First-principles data

Within LDA, A15 Ta3Au (-0.75% biaxial strain in the (001) plane) is found to have a density of states within about 0.2 eV of the Fermi energy of 1.327 states/eV per atom, an energy relative to the unstrained structure of 3.026 meV per atom and a mean in-plane normal stress in the tension-positive convention of -4.049 GPa.
Within r²SCAN, W2NbCN2 in Pm (on the lattice of Ta2NbCN2) is found to have a density of states within about 0.2 eV of the Fermi energy of 0.332 states/eV per atom.
Within r²SCAN, cubic La2TiCoO6 in Fm-3m is found to have a density of states within about 0.2 eV of the Fermi energy of 0.429 states/eV per atom, a spin polarisation near the Fermi level of -98.80 % and a maximum local spin moment of 2.646 Bohr magnetons. Experiment gives La2TiCoO6 (P21/c) an ordered moment of 2.88 μB (for Co, 1.5 K, neutron powder diffraction).
tetragonal Fe2PtNi in P4/mmm was studied in PBE, where its density of states within about 0.2 eV of the Fermi energy equals 0.645 states/eV per atom, its mean Fermi velocity ⟨vF⟩ equals 4.221 10⁵ m/s, its spin polarisation near the Fermi level equals -27.41 % and its maximum local spin moment equals 2.760 Bohr magnetons.
Within PBEsol, hexagonal niobium mononitride (NbN) in P6_3mc is found to have a density of states within about 0.2 eV of the Fermi energy of 0.297 states/eV per atom and a mean Fermi velocity ⟨vF⟩ of 3.532 10⁵ m/s.
Within LDA, trigonal GeSSe in P3m1 is found to have a density of states within about 0.2 eV of the Fermi energy of 0.230 states/eV per atom.
rhombohedral AuAg2PdIn in R3m (-3.6% biaxial strain in the (0001) plane) was studied in r2SCAN+rVV10, where its density of states within about 0.2 eV of the Fermi energy equals 0.288 states/eV per atom.
trigonal Ag3In in P-3m1 (-2.4% biaxial strain in the (0001) plane) was studied in LAK (remark: doubtful), where its density of states within about 0.2 eV of the Fermi energy equals 0.269 states/eV per atom and its mean Fermi velocity ⟨vF⟩ equals 12.47 10⁵ m/s.